At the HSE06 level, NaMnCl₃ (sodium manganese trichloride) (R-3) (temperature: 300) (remark: without scattering by spins) shows a maximum directional lattice thermal conductivity κ_lat at T = 300 K (BTE with HSE06 force constants) of 1.24 W m-1 K-1, a κ_L,avg (300 K, isotopically pure, BTE, HSE06) of 1.13 W m-1 K-1, a κ_lat (a axis, 300 K, HSE06 BTE) of 1.24 W m-1 K-1, a lattice thermal conductivity κ_b at 300 K from HSE06 BTE calculations of 1.24 W m-1 K-1 and a phonon thermal conductivity along c at 300 K from Boltzmann transport calculations with the HSE06 hybrid functional of 0.91 W m-1 K-1.
According to HSE06, scheelite-type calcium tungstate (temperature: 300) has a maximum directional lattice thermal conductivity κ_lat at T = 300 K (BTE with HSE06 force constants) of 2.41 W m-1 K-1, a κ_L,avg (300 K, isotopically pure, BTE, HSE06) of 2.38 W m-1 K-1, a relative contribution of four-phonon processes to the scattering of heat-carrying modes at 300 K, from the Boltzmann transport equation with HSE06 of 5.9 %, a Λ_50 at 300 K (phonon BTE, HSE06) of 7.5 nm, a κ_lat (a axis, 300 K, HSE06 BTE) of 2.41 W m-1 K-1 and a lattice thermal conductivity κ_b at 300 K from HSE06 BTE calculations of 2.41 W m-1 K-1. In experiments on it, the thermal conductivity is 4.6 W/(m K) (single crystal).
At the HSE06 level, Li3BiS3 (R-3) shows a maximum directional lattice thermal conductivity κ_lat at T = 300 K (BTE with HSE06 force constants) of 1.76 W m-1 K-1.
According to HSE06, beta-NaFeO2-type magnesium tin nitride (temperature: 300, grain: 1) has a maximum directional lattice thermal conductivity κ_lat at T = 300 K (BTE with HSE06 force constants) of 48.93 W m-1 K-1, a κ_L,avg (300 K, isotopically pure, BTE, HSE06) of 51.35 W m-1 K-1, a relative contribution of four-phonon processes to the scattering of heat-carrying modes at 300 K, from the Boltzmann transport equation with HSE06 of 2.5 %, a Λ_50 at 300 K (phonon BTE, HSE06) of 409.3 nm, a κ_lat (a axis, 300 K, HSE06 BTE) of 46.25 W m-1 K-1 and a lattice thermal conductivity κ_b at 300 K from HSE06 BTE calculations of 44.82 W m-1 K-1.
At the HSE06 level, Ho3CoO6 (R-3) (temperature: 300) shows a maximum directional lattice thermal conductivity κ_lat at T = 300 K (BTE with HSE06 force constants) of 12.16 W m-1 K-1, a κ_L,avg (300 K, isotopically pure, BTE, HSE06) of 11.10 W m-1 K-1, a relative contribution of four-phonon processes to the scattering of heat-carrying modes at 300 K, from the Boltzmann transport equation with HSE06 of 2.2 %, a Λ_50 at 300 K (phonon BTE, HSE06) of 151.2 nm, a κ_lat (a axis, 300 K, HSE06 BTE) of 12.16 W m-1 K-1 and a lattice thermal conductivity κ_b at 300 K from HSE06 BTE calculations of 12.16 W m-1 K-1.
At the HSE06 level, Zn4OS3 (P-43m) shows a maximum directional lattice thermal conductivity κ_lat at T = 300 K (BTE with HSE06 force constants) of 21.12 W m-1 K-1.
According to HSE06, hexagonal lithium peroxide (P6₃/mmc) (temperature: 300) has a maximum directional lattice thermal conductivity κ_lat at T = 300 K (BTE with HSE06 force constants) of 5.25 W m-1 K-1, a κ_L,avg (300 K, isotopically pure, BTE, HSE06) of 5.01 W m-1 K-1, a relative contribution of four-phonon processes to the scattering of heat-carrying modes at 300 K, from the Boltzmann transport equation with HSE06 of 23.0 %, a Λ_50 at 300 K (phonon BTE, HSE06) of 4.2 nm, a κ_lat (a axis, 300 K, HSE06 BTE) of 5.25 W m-1 K-1 and a lattice thermal conductivity κ_b at 300 K from HSE06 BTE calculations of 5.25 W m-1 K-1.
At the HSE06 level, wurtzite boron phosphide shows a maximum directional lattice thermal conductivity κ_lat at T = 300 K (BTE with HSE06 force constants) of 504.44 W m-1 K-1 and a HSE06 isotope effect P = κ_pure/κ_nat − 1 on the lattice thermal conductivity at 300 K of 10.0 %.
At the HSE06 level, InGaN₂ (Pmc2₁) shows a maximum directional lattice thermal conductivity κ_lat at T = 300 K (BTE with HSE06 force constants) of 92.77 W m-1 K-1 and a HSE06 isotope effect P = κ_pure/κ_nat − 1 on the lattice thermal conductivity at 300 K of 5.7 %.
At the HSE06 level, Tb₂TeS₂ (Pnma) (temperature: 300) shows a maximum directional lattice thermal conductivity κ_lat at T = 300 K (BTE with HSE06 force constants) of 2.92 W m-1 K-1, a κ_L,avg (300 K, isotopically pure, BTE, HSE06) of 2.00 W m-1 K-1, a relative contribution of four-phonon processes to the scattering of heat-carrying modes at 300 K, from the Boltzmann transport equation with HSE06 of 7.4 %, a Λ_50 at 300 K (phonon BTE, HSE06) of 10.8 nm, a κ_lat (a axis, 300 K, HSE06 BTE) of 1.43 W m-1 K-1 and a lattice thermal conductivity κ_b at 300 K from HSE06 BTE calculations of 2.92 W m-1 K-1.
According to HSE06, YAP (yttrium orthoaluminate) (temperature: 300) has a maximum directional lattice thermal conductivity κ_lat at T = 300 K (BTE with HSE06 force constants) of 11.96 W m-1 K-1, a κ_L,avg (300 K, isotopically pure, BTE, HSE06) of 10.99 W m-1 K-1, a relative contribution of four-phonon processes to the scattering of heat-carrying modes at 300 K, from the Boltzmann transport equation with HSE06 of 3.4 %, a Λ_50 at 300 K (phonon BTE, HSE06) of 72.4 nm, a κ_lat (a axis, 300 K, HSE06 BTE) of 9.55 W m-1 K-1 and a lattice thermal conductivity κ_b at 300 K from HSE06 BTE calculations of 11.96 W m-1 K-1. As measured, YAlO3 (Pnma) has a thermal conductivity of 11 W/(m K) (orthorhombic, single crystal, 300 K, undoped).
According to HSE06, Ca2Mg(BO3)2 (C2/m) has a maximum directional lattice thermal conductivity κ_lat at T = 300 K (BTE with HSE06 force constants) of 3.27 W m-1 K-1.
According to HSE06, ZnZrNb2O8 (P2) has a maximum directional lattice thermal conductivity κ_lat at T = 300 K (BTE with HSE06 force constants) of 4.48 W m-1 K-1.
At the HSE06 level, Ti₂V(PO₄)₃ (R3c) (temperature: 300) (remark: without scattering by spins, k-mesh untested) shows a maximum directional lattice thermal conductivity κ_lat at T = 300 K (BTE with HSE06 force constants) of 5.66 W m-1 K-1, a κ_L,avg (300 K, isotopically pure, BTE, HSE06) of 5.46 W m-1 K-1, a κ_lat (a axis, 300 K, HSE06 BTE) of 5.66 W m-1 K-1, a lattice thermal conductivity κ_b at 300 K from HSE06 BTE calculations of 5.66 W m-1 K-1 and a phonon thermal conductivity along c at 300 K from Boltzmann transport calculations with the HSE06 hybrid functional of 5.04 W m-1 K-1.
According to HSE06, ZnInAsSe (Pmn2₁) (temperature: 300) has a maximum directional lattice thermal conductivity κ_lat at T = 300 K (BTE with HSE06 force constants) of 10.65 W m-1 K-1, a κ_L,avg (300 K, isotopically pure, BTE, HSE06) of 10.37 W m-1 K-1, a relative contribution of four-phonon processes to the scattering of heat-carrying modes at 300 K, from the Boltzmann transport equation with HSE06 of 11.6 %, a Λ_50 at 300 K (phonon BTE, HSE06) of 158.9 nm, a κ_lat (a axis, 300 K, HSE06 BTE) of 10.65 W m-1 K-1 and a lattice thermal conductivity κ_b at 300 K from HSE06 BTE calculations of 10.45 W m-1 K-1.
At the HSE06 level, Ba₂CaP₂ (Cmc2₁) (temperature: 300) shows a maximum directional lattice thermal conductivity κ_lat at T = 300 K (BTE with HSE06 force constants) of 2.19 W m-1 K-1, a κ_L,avg (300 K, isotopically pure, BTE, HSE06) of 1.82 W m-1 K-1, a relative contribution of four-phonon processes to the scattering of heat-carrying modes at 300 K, from the Boltzmann transport equation with HSE06 of 6.7 %, a Λ_50 at 300 K (phonon BTE, HSE06) of 42.3 nm, a κ_lat (a axis, 300 K, HSE06 BTE) of 2.19 W m-1 K-1 and a lattice thermal conductivity κ_b at 300 K from HSE06 BTE calculations of 1.58 W m-1 K-1.
According to HSE06, ZrVO4 (P2/c) (temperature: 300) (remark: without scattering by spins) has a maximum directional lattice thermal conductivity κ_lat at T = 300 K (BTE with HSE06 force constants) of 10.23 W m-1 K-1, a κ_L,avg (300 K, isotopically pure, BTE, HSE06) of 8.35 W m-1 K-1, a κ_lat (a axis, 300 K, HSE06 BTE) of 8.98 W m-1 K-1, a lattice thermal conductivity κ_b at 300 K from HSE06 BTE calculations of 5.75 W m-1 K-1 and a phonon thermal conductivity along c at 300 K from Boltzmann transport calculations with the HSE06 hybrid functional of 10.05 W m-1 K-1.
According to HSE06, La2Sn2O7 (Fd-3m) (temperature: 300) has a maximum directional lattice thermal conductivity κ_lat at T = 300 K (BTE with HSE06 force constants) of 6.47 W m-1 K-1, a κ_L,avg (300 K, isotopically pure, BTE, HSE06) of 6.49 W m-1 K-1, a relative contribution of four-phonon processes to the scattering of heat-carrying modes at 300 K, from the Boltzmann transport equation with HSE06 of 7.3 %, a Λ_50 at 300 K (phonon BTE, HSE06) of 115.4 nm, a κ_lat (a axis, 300 K, HSE06 BTE) of 6.47 W m-1 K-1 and a lattice thermal conductivity κ_b at 300 K from HSE06 BTE calculations of 6.47 W m-1 K-1.
At the HSE06 level, chalcopyrite lithium indium telluride (temperature: 300) shows a maximum directional lattice thermal conductivity κ_lat at T = 300 K (BTE with HSE06 force constants) of 7.09 W m-1 K-1, a κ_L,avg (300 K, isotopically pure, BTE, HSE06) of 5.79 W m-1 K-1, a relative contribution of four-phonon processes to the scattering of heat-carrying modes at 300 K, from the Boltzmann transport equation with HSE06 of 21.8 %, a Λ_50 at 300 K (phonon BTE, HSE06) of 156.6 nm, a κ_lat (a axis, 300 K, HSE06 BTE) of 4.97 W m-1 K-1 and a lattice thermal conductivity κ_b at 300 K from HSE06 BTE calculations of 4.97 W m-1 K-1.
At the HSE06 level, defect chalcopyrite ZnGa2Te4 (I-4) shows a maximum directional lattice thermal conductivity κ_lat at T = 300 K (BTE with HSE06 force constants) of 5.97 W m-1 K-1.
At the HSE06 level, perovskite lanthanum tungsten nitride shows a maximum directional lattice thermal conductivity κ_lat at T = 300 K (BTE with HSE06 force constants) of 7.72 W m-1 K-1.
At the HSE06 level, GaSi₃C₃N (Pm) shows a maximum directional lattice thermal conductivity κ_lat at T = 300 K (BTE with HSE06 force constants) of 199.63 W m-1 K-1 and a HSE06 isotope effect P = κ_pure/κ_nat − 1 on the lattice thermal conductivity at 300 K of 7.4 %.
According to HSE06, orthorhombic MgSiN2 (Pna21) (temperature: 300, grain: 1000) has a maximum directional lattice thermal conductivity κ_lat at T = 300 K (BTE with HSE06 force constants) of 61.17 W m-1 K-1, a κ_L,avg (300 K, isotopically pure, BTE, HSE06) of 61.25 W m-1 K-1, a relative contribution of four-phonon processes to the scattering of heat-carrying modes at 300 K, from the Boltzmann transport equation with HSE06 of 2.1 %, a Λ_50 at 300 K (phonon BTE, HSE06) of 216.2 nm, a κ_lat (a axis, 300 K, HSE06 BTE) of 53.63 W m-1 K-1 and a lattice thermal conductivity κ_b at 300 K from HSE06 BTE calculations of 61.17 W m-1 K-1. In the lab, it shows a thermal conductivity of 23 W/(m K) (polycrystal, 300 K).
According to HSE06, GaAlAsP (I2₁2₁2₁) (temperature: 300) has a maximum directional lattice thermal conductivity κ_lat at T = 300 K (BTE with HSE06 force constants) of 33.04 W m-1 K-1, a κ_L,avg (300 K, isotopically pure, BTE, HSE06) of 32.16 W m-1 K-1, a relative contribution of four-phonon processes to the scattering of heat-carrying modes at 300 K, from the Boltzmann transport equation with HSE06 of 6.2 %, a Λ_50 at 300 K (phonon BTE, HSE06) of 322.9 nm, a κ_lat (a axis, 300 K, HSE06 BTE) of 33.04 W m-1 K-1 and a lattice thermal conductivity κ_b at 300 K from HSE06 BTE calculations of 31.92 W m-1 K-1.
At the HSE06 level, In₂AlAsSe₃ (Cm) (temperature: 300) shows a maximum directional lattice thermal conductivity κ_lat at T = 300 K (BTE with HSE06 force constants) of 7.18 W m-1 K-1, a κ_L,avg (300 K, isotopically pure, BTE, HSE06) of 5.26 W m-1 K-1, a relative contribution of four-phonon processes to the scattering of heat-carrying modes at 300 K, from the Boltzmann transport equation with HSE06 of 20.9 %, a Λ_50 at 300 K (phonon BTE, HSE06) of 62.9 nm, a κ_lat (a axis, 300 K, HSE06 BTE) of 4.53 W m-1 K-1 and a lattice thermal conductivity κ_b at 300 K from HSE06 BTE calculations of 7.18 W m-1 K-1.
According to HSE06, Mg2CdZnSe4 (I-42m) (temperature: 300) has a maximum directional lattice thermal conductivity κ_lat at T = 300 K (BTE with HSE06 force constants) of 8.47 W m-1 K-1, a κ_L,avg (300 K, isotopically pure, BTE, HSE06) of 8.23 W m-1 K-1, a relative contribution of four-phonon processes to the scattering of heat-carrying modes at 300 K, from the Boltzmann transport equation with HSE06 of 15.6 %, a Λ_50 at 300 K (phonon BTE, HSE06) of 115.6 nm, a κ_lat (a axis, 300 K, HSE06 BTE) of 8.47 W m-1 K-1 and a lattice thermal conductivity κ_b at 300 K from HSE06 BTE calculations of 8.47 W m-1 K-1.
According to HSE06, Ba2InTaO6 (Fm-3m) (temperature: 300) has a maximum directional lattice thermal conductivity κ_lat at T = 300 K (BTE with HSE06 force constants) of 5.56 W m-1 K-1, a κ_L,avg (300 K, isotopically pure, BTE, HSE06) of 5.57 W m-1 K-1, a relative contribution of four-phonon processes to the scattering of heat-carrying modes at 300 K, from the Boltzmann transport equation with HSE06 of 18.4 %, a Λ_50 at 300 K (phonon BTE, HSE06) of 8.3 nm, a κ_lat (a axis, 300 K, HSE06 BTE) of 5.56 W m-1 K-1 and a lattice thermal conductivity κ_b at 300 K from HSE06 BTE calculations of 5.56 W m-1 K-1.
According to HSE06, CaBi₄O₉ (P2/c) has a maximum directional lattice thermal conductivity κ_lat at T = 300 K (BTE with HSE06 force constants) of 1.79 W m-1 K-1.
According to HSE06, Rb2HfO3 (Pnma) (temperature: 300) has a maximum directional lattice thermal conductivity κ_lat at T = 300 K (BTE with HSE06 force constants) of 1.93 W m-1 K-1, a κ_L,avg (300 K, isotopically pure, BTE, HSE06) of 1.12 W m-1 K-1, a relative contribution of four-phonon processes to the scattering of heat-carrying modes at 300 K, from the Boltzmann transport equation with HSE06 of 27.1 %, a Λ_50 at 300 K (phonon BTE, HSE06) of 2.3 nm, a κ_lat (a axis, 300 K, HSE06 BTE) of 1.93 W m-1 K-1 and a lattice thermal conductivity κ_b at 300 K from HSE06 BTE calculations of 0.64 W m-1 K-1.
According to HSE06, wurtzite beryllium oxide (P6₃mc) has a maximum directional lattice thermal conductivity κ_lat at T = 300 K (BTE with HSE06 force constants) of 390.34 W m-1 K-1 and a HSE06 isotope effect P = κ_pure/κ_nat − 1 on the lattice thermal conductivity at 300 K of 1.86 %.
According to HSE06, LiVF₃ (R3c) (temperature: 300) (remark: without scattering by spins) has a maximum directional lattice thermal conductivity κ_lat at T = 300 K (BTE with HSE06 force constants) of 3.89 W m-1 K-1, a κ_L,avg (300 K, isotopically pure, BTE, HSE06) of 3.62 W m-1 K-1, a κ_lat (a axis, 300 K, HSE06 BTE) of 3.47 W m-1 K-1, a lattice thermal conductivity κ_b at 300 K from HSE06 BTE calculations of 3.47 W m-1 K-1 and a phonon thermal conductivity along c at 300 K from Boltzmann transport calculations with the HSE06 hybrid functional of 3.89 W m-1 K-1.
According to HSE06, Cu₂HgIn₂S₅ (Cm) (temperature: 300) has a maximum directional lattice thermal conductivity κ_lat at T = 300 K (BTE with HSE06 force constants) of 2.33 W m-1 K-1, a κ_L,avg (300 K, isotopically pure, BTE, HSE06) of 1.88 W m-1 K-1, a relative contribution of four-phonon processes to the scattering of heat-carrying modes at 300 K, from the Boltzmann transport equation with HSE06 of 27.6 %, a Λ_50 at 300 K (phonon BTE, HSE06) of 58.6 nm, a κ_lat (a axis, 300 K, HSE06 BTE) of 1.58 W m-1 K-1 and a lattice thermal conductivity κ_b at 300 K from HSE06 BTE calculations of 2.33 W m-1 K-1.